Simulation summary

YBi2O4Cl in P4/mmm was studied in hybrid DFT (HSE06), where its volume per atom equals 16.7 Å3/atom. As measured, YBi2O4Cl (P4/mmm) has a volume of 16.46 Å³/atom (diffraction).